Compound	Symmetry	Case	Method	Remark	Result	expt.
In5GaSe6	-	sheet	HSE06@PBE	doubtful	E_vac − E_VBM 6.3 eV	-
In₂Sc₂YN₅	Imm2	-	GGA-PBE	-	theoretical width of the largest electronic gap close to EF 0.997 eV; theoretical gap between the highest occupied and lowest unoccupied levels 0.997 eV	-
Sn₂MgSSe₂	P-3m1	-	r²SCAN	-	unit cell dimension a 4.089 Å; length of lattice vector c 10.07 Å	-
Ga₃PAs₂ (010) surface	Imm2	thickness t = 17.8 Å	PBE+D3	-	E_vac − E_VBM 5.0 eV	-
alpha-GeS	-	atomically thin sheet, layer count 2	rev-vdW-DF2	-	E_vac − E_VBM 5.1 eV	GeS (orthorhombic layered, Pnma): ionisation energy = 5.74 eV (XPS)
Sn₈CuAu (010) surface	C222	thickness t = 6.1 Å	GGA-PBEsol	doubtful	DOS within ~0.2 eV of EF 0.404 states/eV per atom	-
Ca2PtZn	Amm2	(010) surface, 4.2 Å film	PET-OMat-S (machine-learned potential)	-	surface energy σ 0.6 J m⁻²	-
ordered Hf₀.₂Zr₀.₈O₂	I4/m	neutral O vacancy (next to 4 Zr), 45 atoms per supercell	r²SCAN	-	theoretical width of the largest electronic gap close to EF 4.081 eV; theoretical gap between the highest occupied and lowest unoccupied levels 0.000 eV	-